Relaxed structures from a DFT study of Rh on As's site in As2Se3 (P21/c)

They can include metastable forms and reference structures, such as a clean host or a free molecule. Learned potentials proposed many of the starting structures, and made any amorphous part.

A periodic cell (As23RhSe36, charge +1, atomic moments summing to 0.8 μB), relaxed in r2SCAN+rVV10 with forces of up to 0.14 eV/Å left:
60
Lattice="0 9.9959 0 0.1042 0 12.0943 12.9675 0 0.0064" pbc="T T T"
As 8.072 6.739 0.131
As 3.741 6.786 0.115
As 12.441 6.773 0.133
Se 8.736 8.801 1.136
Se 0.048 8.868 1.12
Se 4.416 8.83 1.158
Se 1.879 2.044 1.37
Se 6.303 1.974 1.416
Se 10.686 2.029 1.491
Se 6.535 5.912 1.835
Se 2.209 5.997 1.843
Se 10.925 5.911 1.85
As 5.965 8.028 2.839
As 10.295 8.024 2.824
As 1.642 8.133 2.815
As 4.943 2.994 3.19
As 9.21 2.999 3.2
As 0.561 3.074 3.158
Se 8.619 0.846 4.143
Se 4.332 0.896 4.216
Se 13 0.939 4.159
Se 0.262 7.083 4.539
Se 4.56 7.006 4.556
Se 8.914 6.984 4.555
Se 2.213 3.845 4.767
Se 6.537 3.76 4.852
Se 10.721 3.756 4.909
As 7.179 1.681 5.886
As 11.446 1.678 5.895
As 2.76 1.801 5.87
As 5.977 8.189 6.169
As 10.333 8.179 6.156
As 1.654 8.268 6.174
Se 6.626 6.142 7.232
Se 11.006 6.141 7.214
Se 2.285 6.201 7.203
Se 8.655 2.897 7.546
Se 12.728 2.909 7.534
Se 4.173 2.952 7.514
Se 8.805 9.03 7.87
Se 0.121 9.096 7.911
Se 4.49 9.078 7.886
As 8.199 6.925 8.894
As 3.852 6.973 8.883
As 12.551 6.95 8.894
As 7.244 1.889 9.247
As 2.703 2.033 9.233
Rh 11.126 2.039 9.163
Se 6.643 3.977 10.244
Se 2.115 4.147 10.23
Se 10.854 4.125 10.278
Se 9.223 1.259 10.631
Se 11.102 7.916 10.606
Se 2.459 8.014 10.595
Se 6.809 7.97 10.607
Se 12.753 1.305 10.694
Se 4.276 1.196 10.873
As 5.019 3.219 11.922
As 0.564 3.299 11.9
As 9.4 3.28 12.015

A periodic cell (As47RhSe72, charge +1, atomic moments summing to 0.7 μB), relaxed in r2SCAN+rVV10:
120
Lattice="0.1042 9.9959 12.0943 -0.1042 9.9959 -12.0943 -12.9675 9.9959 -0.0064" pbc="T T T"
Se -2.415 12.007 -10.67
Se -6.439 15.894 -10.265
As -11.35 18.018 -9.255
As -3.834 12.993 -8.943
Se -4.442 10.855 -7.988
Se -13.026 20.884 -7.941
Se -12.762 17.007 -7.526
Se -8.434 16.984 -7.525
Se -2.294 13.729 -7.223
Se -6.52 13.767 -7.235
As -5.877 11.682 -6.227
As -1.613 11.661 -6.203
As -10.297 21.758 -6.219
As -2.693 8.211 -5.947
As -11.373 18.244 -5.932
As -7.031 18.218 -5.938
Se -2.077 6.173 -4.866
Se -10.745 16.191 -4.875
Se -6.392 16.174 -4.866
Se -2.056 16.177 -4.888
Se -4.37 12.896 -4.6
Se -8.833 12.957 -4.608
Se -8.938 22.976 -4.576
Se -0.376 12.938 -4.543
Se -4.227 9.074 -4.234
Se -12.895 19.093 -4.197
Se -8.54 19.074 -4.216
Se -4.214 19.08 -4.214
As -4.827 6.967 -3.214
As -0.501 6.97 -3.208
As -9.15 16.964 -3.221
As -4.807 16.966 -3.216
As -0.472 16.961 -3.228
As -5.795 11.917 -2.874
As -10.25 11.96 -2.882
Rh -1.92 12.057 -2.898
As -5.96 21.963 -2.859
As -10.355 22 -2.849
Se -2.215 4.089 -1.878
Se -6.393 14.004 -1.865
Se -10.827 14.079 -1.884
Se -10.967 24.116 -1.864
Se -2.215 14.148 -1.798
Se -6.223 7.996 -1.486
Se -1.926 7.956 -1.483
Se -3.84 11.279 -1.471
Se -1.885 17.945 -1.484
Se -10.551 17.98 -1.494
Se -6.218 17.959 -1.483
Se -0.318 11.318 -1.354
Se -0.028 1.194 -1.21
Se -8.658 11.156 -1.239
Se -8.769 21.205 -1.197
Se -4.372 21.184 -1.208
As -3.722 3.245 -0.156
As -12.357 13.246 -0.168
As -8.005 13.192 -0.184
As -3.66 13.294 -0.06
As -8.074 23.248 -0.143
As -12.475 23.289 -0.145
As -4.829 6.754 0.103
As -0.512 6.75 0.11
As -9.156 16.748 0.1
As -4.825 16.727 0.11
As -0.461 16.749 0.117
As -9.159 26.736 0.108
Se -4.207 8.817 1.148
Se -12.855 18.826 1.114
Se -8.516 8.788 1.174
Se -8.496 18.795 1.153
Se -4.171 18.772 1.164
Se -12.822 28.799 1.172
Se -10.954 12.033 1.435
Se -6.641 11.951 1.427
Se -11.047 22.004 1.382
Se -6.662 21.996 1.427
Se -2.288 12.01 1.49
Se -2.018 5.928 1.844
Se -10.684 15.937 1.825
Se -6.341 15.884 1.83
Se -1.977 15.882 1.837
Se -10.67 25.895 1.836
As -6.934 8.006 2.835
As -2.619 8.049 2.82
As -6.933 18.001 2.824
As -2.591 17.996 2.826
As -11.266 18.066 2.795
As -12.369 13.023 3.168
As -8.027 12.99 3.161
As -3.732 13.006 3.222
As -12.397 23.003 3.178
As -8.024 22.997 3.193
Se -8.654 10.89 4.181
Se -4.324 10.881 4.196
Se -0.012 10.892 4.187
Se -8.609 20.88 4.19
Se -12.656 17.035 4.53
Se -3.999 7.013 4.557
Se -8.346 16.999 4.551
Se -3.996 16.988 4.558
Se -10.788 13.822 4.818
Se -6.474 13.78 4.837
Se -10.787 23.77 4.818
Se -2.161 13.791 4.869
As -5.842 11.734 5.914
As -1.51 11.734 5.92
As -10.141 21.731 5.897
As -11.254 18.245 6.139
As -6.944 18.223 6.148
As -2.599 8.237 6.156
Se -10.625 16.187 7.198
Se -6.297 16.178 7.215
Se -4.451 12.973 7.504
Se -0.102 12.97 7.496
Se -12.759 19.087 7.871
Se -8.449 19.077 7.871
As -9.051 16.965 8.87
As -1.51 11.967 9.227
Se -6.46 14.083 10.227
Se -10.443 17.983 10.605

A periodic cell (As23RhSe36, charge +2), relaxed in HSE06:
60
Lattice="0 9.9959 0 0.1042 0 12.0943 12.9675 0 0.0064" pbc="T T T"
As 9.06 3.438 0.078
As 3.803 6.774 0.132
As 8.114 6.833 0.139
As 12.485 6.7 0.162
Se 0.135 8.767 1.132
Se 1.599 2.018 1.217
Se 4.413 8.809 1.203
Se 8.833 8.827 1.203
Se 6.284 2.041 1.519
Se 10.557 2.141 1.526
Se 2.288 5.936 1.829
Se 10.916 5.9 1.839
Se 6.604 5.979 1.83
As 1.692 8.023 2.83
As 10.385 8.004 2.853
As 6.004 8.056 2.851
As 0.394 2.944 3.174
As 4.994 3.028 3.322
As 9.298 3.039 3.403
Se 12.95 0.781 4.18
Se 4.427 0.905 4.281
Se 8.701 0.891 4.302
Se 0.326 6.972 4.54
Se 4.676 7.016 4.592
Se 8.994 6.995 4.578
Se 2.094 3.692 4.744
Se 6.58 3.771 4.977
Se 10.901 3.604 5.138
As 11.422 1.397 5.913
As 2.814 1.714 5.883
As 7.184 1.689 5.994
As 1.746 8.127 6.142
As 10.426 8.138 6.171
As 6.036 8.242 6.191
Se 2.414 6.111 7.209
Se 10.982 6.131 7.309
Se 6.779 6.262 7.279
Se 4.202 2.933 7.5
Se 8.444 3.072 7.742
Se 0.232 8.961 7.84
Se 8.932 9.161 7.822
Se 12.498 2.766 7.882
Se 4.493 9.045 7.878
As 3.932 6.946 8.888
As 12.611 6.9 8.912
As 8.307 7.111 8.937
Rh 10.365 2.177 9.102
As 2.884 1.932 9.257
As 6.872 2.086 9.36
Se 12.525 1.51 9.911
Se 2.191 4.022 10.226
Se 10.421 4.223 10.311
Se 6.368 4.164 10.378
Se 2.513 7.931 10.593
Se 11.236 7.903 10.633
Se 6.871 8.081 10.633
Se 8.794 1.432 10.785
Se 4.39 1.182 10.967
As 0.45 3.305 11.697
As 4.901 3.233 12.085

A periodic cell (As23RhSe36, charge +1, net moment 1 μB), relaxed in HSE06:
60
Lattice="0 9.9959 0 0.1042 0 12.0943 12.9675 0 0.0064" pbc="T T T"
As 8.134 6.802 0.147
As 12.519 6.72 0.178
As 3.792 6.774 0.15
Se 0.13 8.813 1.131
Se 4.438 8.818 1.186
Se 8.838 8.818 1.187
Se 1.676 2.022 1.324
Se 6.258 2.069 1.486
Se 10.562 2.146 1.522
Se 6.612 5.98 1.84
Se 10.959 5.926 1.866
Se 2.277 5.978 1.864
As 10.408 8.042 2.843
As 1.683 8.086 2.834
As 6.009 8.065 2.848
As 0.453 3.007 3.17
As 4.933 3.033 3.289
As 9.154 3.081 3.276
Se 12.89 0.868 4.126
Se 8.545 0.935 4.158
Se 4.375 0.917 4.266
Se 0.322 7.036 4.556
Se 4.662 7.039 4.584
Se 9.023 7.043 4.578
Se 2.097 3.733 4.797
Se 10.7 3.709 5.019
Se 6.492 3.795 4.963
As 11.296 1.54 5.804
As 2.758 1.722 5.885
As 7.156 1.716 5.95
As 1.721 8.19 6.183
As 6.036 8.232 6.199
As 10.454 8.163 6.193
Se 2.39 6.146 7.206
Se 11.036 6.13 7.284
Se 6.76 6.227 7.26
Se 4.099 2.905 7.541
Se 12.524 2.516 7.645
Se 8.589 2.958 7.655
Se 0.235 9 7.919
Se 4.512 9.029 7.9
Se 8.933 9.098 7.857
As 3.917 6.929 8.894
As 12.626 6.898 8.922
As 8.304 7.031 8.922
Rh 10.668 2.125 9.14
As 2.725 1.917 9.274
As 7.067 2.012 9.315
Se 2.048 4.009 10.217
Se 6.486 4.09 10.308
Se 10.651 4.194 10.294
Se 2.522 7.942 10.603
Se 11.214 7.851 10.639
Se 6.89 8.025 10.625
Se 12.401 1.373 10.675
Se 8.968 1.401 10.753
Se 4.322 1.204 10.933
As 0.391 3.268 11.829
As 4.929 3.247 11.99
As 9.276 3.428 12.093

A periodic cell (As23RhSe36), relaxed in HSE06:
60
Lattice="0 9.9959 0 0.1042 0 12.0943 12.9675 0 0.0064" pbc="T T T"
As 3.772 6.764 0.148
As 8.125 6.76 0.151
As 12.479 6.761 0.16
Se 0.103 8.85 1.123
Se 4.445 8.806 1.172
Se 8.787 8.804 1.165
Se 1.734 2.026 1.365
Se 6.265 2.012 1.478
Se 10.607 2.09 1.542
Se 6.596 5.95 1.846
Se 2.239 6 1.859
Se 10.952 5.954 1.868
As 6 8.044 2.843
As 1.657 8.119 2.822
As 10.358 8.064 2.838
As 0.494 3.026 3.187
As 9.164 3.046 3.246
As 4.911 2.986 3.26
Se 8.559 0.915 4.184
Se 12.926 0.926 4.204
Se 4.333 0.896 4.277
Se 0.296 7.081 4.547
Se 4.631 7.033 4.573
Se 8.988 7.053 4.57
Se 2.16 3.772 4.78
Se 6.46 3.771 4.928
Se 10.68 3.746 4.958
As 7.149 1.716 5.945
As 11.4 1.696 5.946
As 2.719 1.753 5.898
As 1.683 8.234 6.188
As 6.021 8.208 6.192
As 10.393 8.212 6.19
Se 2.337 6.175 7.198
Se 6.711 6.184 7.242
Se 11.022 6.165 7.225
Se 12.653 2.833 7.621
Se 4.083 2.91 7.551
Se 8.608 2.919 7.607
Se 0.186 9.03 7.917
Se 4.509 9.015 7.899
Se 8.852 9.062 7.876
As 3.886 6.918 8.881
As 12.585 6.911 8.896
As 8.27 6.968 8.9
Rh 10.903 2.091 9.164
As 7.178 1.939 9.3
As 2.67 1.957 9.279
Se 6.566 4.009 10.305
Se 2.102 4.06 10.259
Se 10.753 4.143 10.306
Se 2.514 7.943 10.601
Se 11.175 7.883 10.615
Se 6.865 7.952 10.618
Se 9.101 1.325 10.699
Se 12.538 1.358 10.755
Se 4.291 1.187 10.907
As 0.449 3.283 11.871
As 4.97 3.199 11.966
As 9.342 3.328 12.057

A periodic cell (As23RhSe36, charge -1, net moment 1 μB), relaxed in HSE06 with forces of up to 0.13 eV/Å left:
60
Lattice="0 9.9959 0 0.1042 0 12.0943 12.9675 0 0.0064" pbc="T T T"
As 3.757 6.75 0.142
As 12.387 6.769 0.11
As 8.145 6.778 0.154
Se 0.08 8.837 1.109
Se 4.426 8.792 1.172
Se 8.767 8.834 1.177
Se 1.755 2.018 1.334
Se 6.246 1.996 1.488
Se 10.644 2.07 1.534
Se 2.205 5.981 1.826
Se 6.607 5.954 1.842
Se 10.891 5.983 1.851
As 5.99 8.04 2.84
As 1.619 8.094 2.806
As 10.339 8.091 2.848
As 0.499 2.981 3.152
As 9.223 3.017 3.246
As 4.924 2.962 3.292
Se 8.589 0.901 4.21
Se 12.968 0.885 4.18
Se 4.33 0.876 4.299
Se 0.27 7.059 4.541
Se 4.639 7.018 4.576
Se 8.97 7.064 4.574
Se 2.15 3.757 4.761
Se 6.492 3.753 4.947
Se 10.732 3.704 4.967
As 2.695 1.75 5.898
As 7.232 1.727 5.994
As 11.466 1.659 5.98
As 1.662 8.213 6.176
As 6.027 8.192 6.198
As 10.37 8.226 6.196
Se 2.309 6.158 7.202
Se 10.994 6.174 7.231
Se 6.716 6.171 7.256
Se 4.062 2.909 7.542
Se 12.695 2.832 7.609
Se 8.715 2.945 7.653
Se 4.5 9.002 7.89
Se 0.173 9.051 7.887
Se 8.844 9.069 7.888
As 3.869 6.904 8.872
As 8.28 6.965 8.91
As 12.531 6.956 8.907
Rh 10.897 2.128 9.135
As 2.643 1.959 9.272
As 7.238 1.971 9.319
Se 6.575 4.022 10.34
Se 2.091 4.056 10.256
Se 10.719 4.325 10.405
Se 2.508 7.937 10.593
Se 6.862 7.944 10.62
Se 11.152 8.017 10.597
Se 9.133 1.341 10.714
Se 12.581 1.297 10.703
Se 4.297 1.187 10.883
As 0.4 3.228 11.832
As 4.955 3.187 11.97
As 9.366 3.361 12.059

A periodic cell (As23RhSe36, charge -2), relaxed in HSE06:
60
Lattice="0 9.9959 0 0.1042 0 12.0943 12.9675 0 0.0064" pbc="T T T"
As 8.2 6.799 0.15
As 12.212 6.758 0.086
As 3.745 6.726 0.171
Se 0.014 8.745 1.203
Se 4.394 8.757 1.212
Se 8.599 8.838 1.28
Se 1.874 2.087 1.383
Se 6.301 1.947 1.47
Se 10.766 2.093 1.551
Se 6.577 5.899 1.808
Se 2.205 5.928 1.858
Se 10.774 5.929 1.911
As 1.579 8.013 2.886
As 5.965 7.95 2.865
As 10.213 8.034 2.882
As 4.932 2.945 3.231
As 0.593 3.085 3.168
As 9.287 3.08 3.198
Se 8.674 0.939 4.149
Se 0.041 0.996 4.174
Se 4.319 0.865 4.252
Se 4.579 6.934 4.597
Se 0.183 6.969 4.592
Se 8.833 7.034 4.602
Se 2.267 3.778 4.779
Se 6.49 3.73 4.893
Se 10.758 3.88 4.902
As 2.716 1.726 5.895
As 7.2 1.676 5.89
As 11.483 1.808 5.912
As 5.981 8.12 6.189
As 10.238 8.287 6.16
As 1.342 7.989 6.442
Se 2.524 6.011 7.178
Se 11.029 6.349 7.238
Se 6.642 6.105 7.277
Se 4.16 2.813 7.534
Se 8.669 2.816 7.541
Se 12.759 2.991 7.569
Se 4.507 8.972 7.907
Se 8.678 9.023 7.878
Se 12.362 9.941 7.979
As 12.704 7.641 8.437
As 3.917 6.869 8.902
As 8.244 6.91 8.905
Rh 11.267 1.908 9.197
As 7.406 1.761 9.304
As 2.698 1.93 9.267
Se 2.213 4.065 10.23
Se 10.84 4.073 10.225
Se 6.739 3.845 10.28
Se 2.47 7.848 10.601
Se 6.847 7.895 10.629
Se 9.368 1.135 10.668
Se 10.88 7.888 10.738
Se 4.304 1.124 10.895
Se 12.849 1.3 10.863
As 5.071 3.126 11.911
As 0.585 3.327 11.884
As 9.481 3.194 11.958

A periodic cell (As23RhSe36, charge -3, net moment 1 μB), relaxed in HSE06 with forces of up to 0.13 eV/Å left:
60
Lattice="0 9.9959 0 0.1042 0 12.0943 12.9675 0 0.0064" pbc="T T T"
As 3.673 6.7 0.129
As 12.22 6.805 0.068
As 8.087 6.879 0.089
Se 0.084 8.812 1.138
Se 8.629 8.947 1.138
Se 4.298 8.748 1.175
Se 6.198 1.909 1.558
Se 2.11 1.823 1.743
Se 10.829 1.664 1.776
Se 2.114 5.864 1.78
Se 6.576 5.967 1.776
Se 10.688 6.044 1.781
As 1.543 7.959 2.831
As 5.91 8.025 2.807
As 10.214 8.168 2.789
As 4.679 2.853 3.223
As 9.329 2.841 3.256
As 0.684 2.862 3.264
Se 4.295 0.828 4.431
Se 8.536 0.861 4.355
Se 0.135 6.977 4.534
Se 4.571 6.989 4.541
Se 8.865 7.147 4.515
Se 0.047 0.919 4.565
Se 6.344 3.776 4.794
Se 2.238 3.799 4.904
Se 10.748 3.683 4.979
As 6.98 1.819 5.958
As 2.773 1.83 6.078
As 10.295 8.37 6.116
As 1.473 8.239 6.164
As 5.924 8.199 6.164
As 11.486 1.785 6.292
Se 2.159 6.178 7.222
Se 6.665 6.196 7.214
Se 10.7 6.268 7.154
Se 8.43 3.051 7.492
Se 4.228 3.006 7.622
Se 12.713 3.1 7.829
Se 12.929 9.084 7.761
Se 8.685 9.185 7.761
Se 4.392 9 7.855
As 3.748 6.894 8.84
As 8.203 7.094 8.85
As 12.212 6.766 8.945
As 7.39 1.941 9.331
As 2.715 2.022 9.28
Rh 11.501 2.792 10.1
Se 10.732 5.02 10.16
Se 2.204 4.089 10.315
Se 9.48 1.209 10.408
Se 6.786 3.927 10.511
Se 2.41 7.895 10.597
Se 6.752 8.028 10.572
Se 11.101 8.19 10.588
Se 0.16 1.012 10.804
Se 4.313 1.141 10.881
As 0.405 3.1 11.704
As 9.982 2.927 11.995
As 5.022 3.103 11.985

A periodic cell (As23RhSe36, charge -4), relaxed in HSE06 with forces of up to 0.11 eV/Å left:
60
Lattice="0 9.9959 0 0.1042 0 12.0943 12.9675 0 0.0064" pbc="T T T"
As 3.655 6.671 0.132
As 8.074 6.879 0.073
Se 12.973 8.758 1.147
Se 8.641 8.942 1.126
Se 4.293 8.729 1.157
Se 6.131 1.85 1.547
Se 10.816 1.606 1.806
Se 2.3 1.755 1.837
Se 2.088 5.855 1.777
Se 6.573 5.963 1.768
Se 10.622 5.997 1.76
As 1.487 7.973 2.801
As 5.898 8.019 2.799
As 10.239 8.149 2.766
As 0.763 2.803 3.246
As 4.538 2.753 3.187
As 9.329 2.802 3.273
Se 8.531 0.846 4.398
Se 4.336 0.783 4.527
Se 0.119 6.981 4.544
Se 4.563 6.983 4.535
Se 8.869 7.135 4.497
Se 0.078 0.893 4.592
Se 6.355 3.784 4.738
Se 10.797 3.69 4.944
Se 2.261 3.794 4.905
As 6.964 1.894 5.966
As 2.805 1.844 6.133
As 10.286 8.377 6.095
As 5.934 8.176 6.158
As 1.464 8.265 6.159
As 11.506 1.803 6.298
Se 10.689 6.274 7.146
Se 2.132 6.195 7.216
Se 6.675 6.168 7.202
Se 8.44 3.093 7.513
Se 4.248 3.05 7.631
Se 8.676 9.191 7.733
Se 12.705 3.128 7.849
Se 4.397 8.989 7.843
Se 12.938 9.114 7.767
As 3.738 6.882 8.828
As 8.209 7.096 8.835
As 12.187 6.757 8.954
As 2.658 2.042 9.284
As 7.366 1.976 9.326
Rh 11.597 2.808 10.173
Se 10.711 5.053 10.199
Se 2.299 4.164 10.268
Se 9.465 1.254 10.369
Se 6.76 3.935 10.557
Se 2.401 7.878 10.592
Se 6.738 8.03 10.555
Se 11.089 8.215 10.576
Se 0.339 1.13 10.919
Se 4.283 1.143 10.856
As 0.402 3.328 11.633
As 10.037 2.896 12.005
As 4.977 3.089 11.99
As 12.22 6.676 12.072

A periodic cell (As23RhSe36, charge +1, net moment 1 μB), relaxed in HSE06:
60
Lattice="0 9.9959 0 0.1042 0 12.0943 12.9675 0 0.0064" pbc="T T T"
As 3.806 6.791 0.145
As 8.14 6.782 0.134
As 12.514 6.759 0.155
Se 0.141 8.841 1.124
Se 4.481 8.832 1.165
Se 8.819 8.813 1.162
Se 1.739 2.058 1.416
Se 6.205 2.044 1.487
Se 10.568 2.111 1.534
Se 6.615 5.952 1.824
Se 2.28 5.989 1.851
Se 10.978 5.954 1.854
As 6.032 8.043 2.832
As 1.718 8.111 2.816
As 10.384 8.057 2.835
As 0.441 3.053 3.218
As 4.856 3.026 3.27
As 9.104 3.052 3.258
Se 8.527 0.9 4.167
Se 12.877 0.929 4.196
Se 4.281 0.92 4.267
Se 0.348 7.071 4.535
Se 4.662 7.027 4.559
Se 9.016 7.036 4.563
Se 2.089 3.795 4.82
Se 6.436 3.778 4.929
Se 10.624 3.727 4.974
As 11.33 1.647 5.921
As 7.118 1.708 5.926
As 2.666 1.752 5.885
As 1.731 8.22 6.182
As 6.047 8.212 6.171
As 10.436 8.192 6.171
Se 11.059 6.15 7.222
Se 2.379 6.171 7.21
Se 6.753 6.202 7.237
Se 12.58 2.832 7.596
Se 4.027 2.882 7.568
Se 8.574 2.902 7.596
Se 0.211 9.04 7.896
Se 4.54 9.027 7.88
Se 8.902 9.071 7.852
As 3.934 6.939 8.882
As 12.625 6.923 8.882
As 8.304 6.992 8.897
Rh 10.968 2.035 9.24
As 7.154 1.936 9.299
As 2.614 1.96 9.297
Se 6.534 4.005 10.295
Se 1.983 4.061 10.265
Se 10.778 4.134 10.311
Se 11.207 7.875 10.608
Se 2.548 7.961 10.591
Se 6.896 7.992 10.604
Se 9.078 1.325 10.715
Se 12.584 1.334 10.732
Se 4.22 1.216 10.931
As 4.933 3.239 11.968
As 0.442 3.303 11.954
As 9.316 3.356 12.049

A periodic cell (As23RhSe36, charge +2), relaxed in DD-RSH-CAM with forces of up to 0.14 eV/Å left:
60
Lattice="0 9.9959 0 0.1042 0 12.0943 12.9675 0 0.0064" pbc="T T T"
As 9.064 3.435 0.071
As 3.803 6.776 0.132
As 8.113 6.834 0.139
As 12.485 6.703 0.162
Se 0.135 8.768 1.134
Se 1.597 2.018 1.217
Se 4.412 8.81 1.204
Se 8.833 8.826 1.206
Se 6.285 2.041 1.518
Se 10.558 2.14 1.526
Se 2.289 5.938 1.83
Se 10.917 5.901 1.839
Se 6.604 5.98 1.831
As 1.691 8.022 2.831
As 10.385 8.003 2.855
As 6.002 8.056 2.851
As 0.394 2.944 3.176
As 4.994 3.028 3.32
As 9.299 3.04 3.402
Se 12.951 0.781 4.183
Se 4.428 0.906 4.281
Se 8.699 0.893 4.301
Se 0.328 6.97 4.541
Se 4.677 7.015 4.593
Se 8.995 6.993 4.578
Se 2.096 3.695 4.741
Se 6.579 3.773 4.974
Se 10.901 3.605 5.137
As 11.419 1.398 5.911
As 2.814 1.717 5.881
As 7.183 1.692 5.993
As 1.746 8.124 6.143
As 10.426 8.136 6.172
As 6.035 8.24 6.192
Se 2.414 6.109 7.21
Se 10.982 6.13 7.311
Se 6.777 6.26 7.279
Se 4.201 2.935 7.499
Se 8.44 3.078 7.739
Se 0.233 8.96 7.839
Se 8.93 9.156 7.822
Se 12.494 2.769 7.886
Se 4.493 9.043 7.879
As 3.931 6.945 8.889
As 12.609 6.901 8.913
As 8.305 7.108 8.937
Rh 10.362 2.185 9.109
As 2.886 1.932 9.255
As 6.881 2.084 9.359
Se 12.526 1.509 9.908
Se 2.188 4.019 10.225
Se 10.423 4.225 10.307
Se 6.372 4.16 10.376
Se 2.515 7.932 10.594
Se 11.238 7.908 10.634
Se 6.872 8.081 10.632
Se 8.795 1.427 10.79
Se 4.392 1.181 10.965
As 0.445 3.301 11.695
As 4.903 3.23 12.082

A periodic cell (As23RhSe36, charge +1, net moment 1 μB), relaxed in DD-RSH-CAM with forces of up to 0.10 eV/Å left:
60
Lattice="0 9.9959 0 0.1042 0 12.0943 12.9675 0 0.0064" pbc="T T T"
As 8.135 6.804 0.147
As 12.517 6.724 0.177
As 3.793 6.777 0.152
Se 0.132 8.813 1.134
Se 4.438 8.82 1.188
Se 8.838 8.815 1.192
Se 1.67 2.022 1.321
Se 6.258 2.069 1.489
Se 10.565 2.15 1.513
Se 6.612 5.982 1.84
Se 10.961 5.93 1.866
Se 2.278 5.979 1.864
As 10.409 8.042 2.847
As 1.683 8.085 2.837
As 6.008 8.066 2.849
As 0.452 3.007 3.171
As 4.935 3.034 3.29
As 9.16 3.076 3.275
Se 12.891 0.871 4.135
Se 8.546 0.932 4.157
Se 4.374 0.919 4.267
Se 0.324 7.034 4.558
Se 4.663 7.038 4.585
Se 9.023 7.04 4.579
Se 2.099 3.736 4.792
Se 10.701 3.705 5.021
Se 6.498 3.796 4.958
As 11.306 1.544 5.821
As 2.754 1.726 5.883
As 7.158 1.716 5.948
As 1.721 8.187 6.186
As 6.038 8.23 6.199
As 10.453 8.162 6.194
Se 2.39 6.143 7.209
Se 11.035 6.129 7.283
Se 6.76 6.226 7.261
Se 4.099 2.909 7.536
Se 12.525 2.549 7.653
Se 8.587 2.959 7.653
Se 0.233 8.996 7.919
Se 4.513 9.028 7.9
Se 8.932 9.097 7.856
As 3.917 6.929 8.894
As 12.621 6.897 8.923
As 8.304 7.031 8.921
Rh 10.65 2.117 9.166
As 2.736 1.91 9.268
As 7.07 2.012 9.313
Se 2.037 3.996 10.212
Se 6.486 4.089 10.307
Se 10.644 4.191 10.285
Se 12.415 1.366 10.631
Se 2.525 7.943 10.604
Se 11.216 7.859 10.64
Se 6.891 8.023 10.624
Se 8.95 1.401 10.77
Se 4.327 1.203 10.932
As 0.381 3.257 11.82
As 4.932 3.245 11.989
As 9.272 3.435 12.086

A periodic cell (As23RhSe36), relaxed in DD-RSH-CAM with forces of up to 0.11 eV/Å left:
60
Lattice="0 9.9959 0 0.1042 0 12.0943 12.9675 0 0.0064" pbc="T T T"
As 3.772 6.766 0.149
As 8.124 6.761 0.151
As 12.479 6.765 0.161
Se 0.103 8.852 1.125
Se 4.444 8.807 1.173
Se 8.786 8.803 1.167
Se 1.733 2.024 1.367
Se 6.265 2.011 1.478
Se 10.608 2.088 1.541
Se 6.596 5.952 1.846
Se 2.239 6.002 1.859
Se 10.953 5.955 1.868
As 5.998 8.045 2.845
As 1.656 8.119 2.823
As 10.357 8.064 2.839
As 0.495 3.027 3.187
As 9.165 3.046 3.243
As 4.91 2.986 3.258
Se 8.557 0.918 4.182
Se 12.924 0.93 4.21
Se 4.331 0.899 4.277
Se 0.297 7.08 4.548
Se 4.632 7.031 4.574
Se 8.989 7.051 4.571
Se 2.163 3.775 4.777
Se 6.458 3.773 4.924
Se 10.679 3.75 4.954
As 7.144 1.719 5.94
As 11.397 1.702 5.945
As 2.719 1.756 5.897
As 1.684 8.232 6.189
As 6.021 8.206 6.192
As 10.393 8.21 6.191
Se 2.337 6.174 7.2
Se 6.711 6.182 7.243
Se 11.022 6.164 7.227
Se 12.646 2.836 7.624
Se 4.083 2.913 7.55
Se 8.603 2.923 7.599
Se 0.187 9.027 7.916
Se 4.51 9.013 7.899
Se 8.851 9.06 7.875
As 3.885 6.917 8.882
As 12.584 6.91 8.898
As 8.269 6.968 8.9
Rh 10.908 2.093 9.178
As 7.184 1.937 9.297
As 2.673 1.956 9.278
Se 6.569 4.005 10.304
Se 2.099 4.056 10.259
Se 10.758 4.145 10.305
Se 2.515 7.944 10.601
Se 11.177 7.887 10.616
Se 6.866 7.953 10.618
Se 9.097 1.318 10.704
Se 12.542 1.352 10.757
Se 4.292 1.185 10.905
As 0.446 3.277 11.869
As 4.972 3.196 11.963
As 9.346 3.324 12.051

A periodic cell (As23RhSe36, charge -1, net moment 1 μB), relaxed in DD-RSH-CAM with forces of up to 0.11 eV/Å left:
60
Lattice="0 9.9959 0 0.1042 0 12.0943 12.9675 0 0.0064" pbc="T T T"
As 3.756 6.752 0.146
As 12.377 6.771 0.111
As 8.146 6.786 0.164
Se 0.078 8.838 1.111
Se 4.424 8.796 1.174
Se 8.761 8.853 1.176
Se 1.767 2.021 1.349
Se 6.251 1.986 1.486
Se 10.65 2.071 1.532
Se 6.607 5.95 1.846
Se 2.204 5.972 1.827
Se 10.89 5.98 1.857
As 5.99 8.038 2.837
As 1.618 8.088 2.803
As 10.332 8.092 2.841
As 0.504 2.995 3.15
As 9.218 3.027 3.233
As 4.92 2.967 3.28
Se 8.593 0.908 4.204
Se 12.96 0.898 4.174
Se 4.333 0.885 4.297
Se 0.269 7.049 4.538
Se 4.641 7.011 4.574
Se 8.973 7.056 4.571
Se 2.152 3.765 4.763
Se 6.483 3.758 4.94
Se 10.73 3.708 4.955
As 2.696 1.756 5.897
As 7.226 1.734 5.986
As 11.465 1.663 5.963
As 1.661 8.209 6.173
As 6.026 8.191 6.194
As 10.37 8.224 6.19
Se 2.303 6.157 7.207
Se 10.989 6.175 7.235
Se 6.715 6.173 7.259
Se 4.062 2.911 7.545
Se 12.697 2.827 7.603
Se 8.698 2.952 7.647
Se 0.175 9.043 7.888
Se 4.498 8.992 7.89
Se 8.841 9.07 7.882
As 3.866 6.898 8.877
As 8.279 6.971 8.914
As 12.525 6.953 8.914
Rh 10.926 2.089 9.148
As 2.648 1.957 9.275
As 7.229 1.96 9.313
Se 6.577 4.013 10.337
Se 2.085 4.052 10.252
Se 10.731 4.33 10.421
Se 2.509 7.94 10.596
Se 6.865 7.955 10.626
Se 11.153 8.031 10.597
Se 9.124 1.347 10.72
Se 12.609 1.278 10.726
Se 4.294 1.18 10.889
As 0.406 3.219 11.838
As 4.96 3.179 11.968
As 9.367 3.371 12.057
